Simulation summary

Calculations on L10 CoNi (P4/mmm) (at 15 GPa) with r2SCAN yield a DOS within ~0.2 eV of EF of 0.675 states/eV per atom, a mean carrier speed at the Fermi energy of 4.624 10⁵ m/s, a spin polarisation near the Fermi level of -64.55 % and a largest on-site spin moment of 1.892 μ_B. Measurements on CoNi (Fm-3m) at ambient pressure find an ordered moment of 1.8 μB (for Co, neutron diffraction). Calculations on HfSnGe2O8 (I-4) with PBE (remark: doubtful) yield a harmonic mean of the directional hole effective masses of 4.659 m₀. Calculations on CsCdF2I (Pmmm) with PBE+D3(BJ) yield a mean atomic volume of 27.3 Å³ per atom. Calculations on wurtzite lithium chloride with r2SCAN yield a ρ_calc of 1.737 g/cm³, a mean nearest-neighbour (NN) spacing of 2.360 Å, a unit-cell parameter a of 3.883 Å, a unit-cell parameter c of 6.206 Å and a mean bond length between the Li site and its 4 nearest neighbours of 2.361 Å. Experiment gives LiCl (Fm-3m) a density of 2.07 g/cm³ (theoretical density). Experiment gives LiCl (P63mc) a = 3.852, c = 6.118 Å (film, 223 K, powder X-ray diffraction). With PBE, we obtain for vacancy-ordered double perovskite rubidium hexabromoplatinate(IV) (on the lattice of Rb2SeBr6) a mean nearest-neighbour (NN) spacing of 2.804 Å and a mean bond length between the Pt site and its 6 nearest neighbours of 2.506 Å. With SCAN, we obtain for BST 50/50 (P4/mmm) (+1.6% uniaxial strain along [001], other dimensions held) a calculated min. direct gap of 2.361 eV. Experiment gives BaSrTi2O6 (alloy, Pm-3m) a smallest direct gap of 3.96 eV (film, optical transmittance). With PET-OMAD-S (machine-learned potential), we obtain for InB2AsBi2 (Cm) a ΔEf of 0.48 eV per atom. Calculations on V3Ni (Pm-3n) with optB86b-vdW yield a DOS within ~0.2 eV of EF of 1.418 states/eV per atom. Calculations on Y3PbC (Pm-3m) with r2SCAN yield a mean atomic volume of 23.6 Å³ per atom. With PBE+rVV10L+U, we obtain for Tl2Pb2FeO6 (I4/mmm) a magnetic moment of 0.35 μB per atom. With revTPSS, we obtain for α-elemental iron (+3% biaxial strain in the (001) plane) a mean atomic volume of 11.3 Å³ per atom. When unstrained Fe (Im-3m) is measured, the volume is 11.76 Å³/atom (298 K, diffraction). With PBE, we obtain for YAlO3 (R32) (+1.2% uniaxial strain along [1-100]) a me* of 0.50 m₀.